DFT results

SevenNet-l3i5 (machine-learned potential) predicts that GeWO5 [Cm] has a highest zone-center phonon frequency of the computed cell of 999.9 1/cm.

Measurements on bulk Bi2Se3 (R-3m) find a band gap of 0.3 eV (298 K). GGA-PBE gives bismuth triselenide (100) [Pnma] (11.7 Å film) a theoretical band gap E_g of 0.95 eV.

rev-vdW-DF2 predicts that an ultrathin sheet of rhombohedral chromium trichloride (2 layers) has a cleavage energy of 0.23 J/m2.

GGA-PBE predicts that N replacing O (NO) (site 3 of 3) in tantalum(V) oxide [Cmmm] (1 in 20) has a total spin magnetic moment of the cell of 1 Bohr magnetons and a largest on-site spin moment of 0.521 Bohr magnetons.

When Sn3N4 (Fd-3m) is measured, the ionisation energy is 5.9 eV (film). r²SCAN gives beta-tin(IV) nitride (101̄0) (7.6 Å film) an IP of 6.05 eV.

GGA-PBEsol gives MnP-type tungsten phosphide (100) (8.5 Å film) an average nearest-neighbour interatomic distance of 2.432 Å, a film thickness (nucleus to nucleus) of 7.405 Å and a minimum nearest-neighbour distance of 2.402 Å.

r²SCAN+D3(BJ) gives ordered BiSbS₁.₅Te₁.₅ [Cm] a cell volume per atom of 29.2 Å^3/atom.

GGA-PBEsol gives PbSiGe₂ [R3m] a cell volume per atom of 26.0 Å^3/atom.